Simulation summary

formula & space group & system & expt. & theory & remark & calculated band gap E$_{g}$ [eV] \\
\hline
ZrSSe & P3m1, trigonal & - & ZrSSe (P-3m1): band gap 1.46 eV (single crystal, n-type, approximate) & GGA-PBEsol & - & 0.3 \\
TaNb$_{2}$C$_{3}$ & Cm, monoclinic & - & - & r²SCAN & - & 0.0 \\
TiNbCN & Cm, monoclinic & -1.5% biaxial strain in the (001) plane & - & r²SCAN & - & 0.0 \\
GaAlSb$_{2}$ & R3m, rhombohedral & - & - & PBE0@PBE & - & 1.5 \\
Ga3PAs2 & Imm2 & - & - & PBE0@PBE & - & 2.3 \\
Mg$_{4}$SeTe$_{3}$ & Cm, monoclinic & +3% biaxial strain in the (001) plane, other dimensions held & - & B3LYP & - & 3.0 \\
rutile germanium dioxide & - & - & band gap 4.68 eV (rutile) & r²SCAN & - & 2.2 \\
RuCo$_{2}$NiSi$_{8}$ & R3m, rhombohedral & -3% uniaxial strain along [0001] & - & GGA-PBEsol & - & 0.0 \\
rock-salt CsBr & Fm-3m & - & CsBr (Pm-3m): band gap 7.3 eV & r²SCAN & - & 4.9 \\
gallium telluride (GaTe) & - & atomically thin sheet & - & revPBE & - & 1.6 \\
wurtzite SiGe & - & - & Si0.5Ge0.5 (alloy, amorphous): optical gap 1.45 eV (film, hydrogenated a-Si,Ge:H, about 50 at.% Ge, glow discharge, Tauc plot) & GGA-PBE & - & 0.4 \\
Mg$_{3}$ZnO$_{4}$ & Cmmm, orthorhombic & - & - & PBE+D3 & - & 3.4 \\
Li2TaNbO6 & Fm-3m & at 7.5 GPa & - & DFT-LDA & - & 2.0 \\
ordered MoS0.25Se0.25Te1.5 & Pm & uniaxial strain ∥ [010]: -1% & - & r²SCAN+D3(BJ) & - & 0.5 \\
Ir$_{2}$PtPdSi$_{4}$ & Pm, monoclinic & +0.8% biaxial strain in the (001) plane & - & optB86b-vdW & - & 0.0 \\
Al$_{3}$V$_{3}$N$_{8}$ & R$\bar{3}$m, rhombohedral & -4.5% biaxial strain in the (0001) plane & - & HSE & doubtful: the step to a band edge, which was taken from another method's bands, may not hold here & 0.9 \\
cuprous oxide (Cu$_{2}$O) & Pn$\bar{3}$m, cubic & - & band gap 2.1 eV (298 K) & GW (G0W0@PBE) & doubtful: the result may have an error that comes from the set-up or the analysis & 1.1 \\
Mg$_{4}$CdZnO$_{6}$ & P$\bar{3}$m1, trigonal & - & - & HSE06@PBE & - & 3.9 \\
LuCuNBr & P3m1 & on the lattice of LuCuNI & - & GW (G0W0@PBE) & doubtful & 2.2 \\
GeSiO$_{4}$ & Cmmm, orthorhombic & +1.2% uniaxial strain along [001] & - & GW (G0W0@PBE) & - & 5.4 \\
BiSbSeTe$_{2}$ & Cm, monoclinic & +3% biaxial strain in the (001) plane & - & HSE06@PBE & - & 0.6 \\
InFeO3 & R-3 & - & - & WC & - & 0.7 \\
BaHfNi4Al6 & P6/mmm & -3% uniaxial strain along [1-100], other dimensions held & - & GGA-PBEsol & - & 0.0 \\
ZrTiAs$_{2}$ & P$\bar{6}$m2, hexagonal & P-6m2 order with 9% unlike pairs & - & GGA-PBEsol & - & 0.0 \\
Pt3S4Se2 & P-3m1 & - & - & rev-vdW-DF2 & doubtful: the gap is so narrow that the bands may be crossed or inverted & 0.0 \\
behierite (BTaO$_{4}$) & - & - & - & PBE0@PBE & - & 6.3 \\
hexagonal gallium phosphide & - & - & GaP (P63mc): band gap 2.19 eV (nanostructure, film, 10 K, photoluminescence excitation) & WC & - & 1.3 \\
CoFePtNi & Pmmm, orthorhombic & - & - & r²SCAN+rVV10 & - & 0.0 \\
InGaSe2 & R3m & +3% uniaxial strain along [1-100] & - & PBE0@PBE & doubtful: a single step from semilocal orbitals may not be sound here & 1.2 \\
Ba$_{2}$ZrSnO$_{6}$ & P4/mmm, tetragonal & - & BaZr0.5Sn0.5O3 (alloy, Pm-3m): band gap 4.2 eV (UV-vis diffuse reflectance at room temperature) & HSE06@PBE & - & 4.6 \\
B1 silver bromide & - & +0.5% biaxial strain in the (111) plane & unstrained AgBr (Fm-3m): band gap 2.69 eV (4.2 K, optical absorption) & r²SCAN & - & 1.2 \\
Ga$_{3}$PAsSb & Imm2, orthorhombic & +2.4% uniaxial strain along [001] & - & GGA-PBEsol & doubtful: the gap is so narrow that the bands may be crossed or inverted & 0.1 \\